La2GeSiTe (R3m), compare: mixture / BEEF-vdW against the same mixture / ΔE vs. competing-phase mixture (BEEF-vdW): 15 meV atom⁻¹
SiICl (C2/m) / r²SCAN+rVV10 with independent particles and HSE06's gap, at 589 nm / Δn at 589 nm (for hν < direct Eg): 0.787 / refractive index n at 589 nm (below the direct band gap): 2.36
Na₄HgP₂ (R3̄m) / r²SCAN with spin-orbit coupling / r²SCAN spin-splitting energy ΔE at the CBM: 0.000 meV / r²SCAN spin-splitting energy ΔE at the VBM: 0.000 meV / linear spin-splitting coefficient at the conduction band minimum (r2SCAN): 0.00 eV Å / coefficient of the k-linear term in the valence-band-edge spin splitting calculated with r2SCAN: 0.00 eV Å / valley splitting energy at the top of the valence band with the r2SCAN meta-GGA: 0.000 meV
MoSeS (P6̄m2) / HSE06+D3 / net magnetization: 0.0 μB/atom
NaBO2 (Cmc21) / r²SCAN / volume: 11 Å³/atom; vs experiment: NaBO2 (R-3c): volume = 11.08 Å³/atom (diffraction)
MgNiB (Pnma) / GGA-PBEsol / density: 4.53 g cm⁻³ / Fermi-level density of states: 0.34 per eV per atom
ZrP₂O₆ (R3̄) / vdW-DF3-opt2 / net magnetization: 0.0 μB/atom
CePtN (P4/nmm) / r²SCAN / heat of formation: -1.2 eV atom⁻¹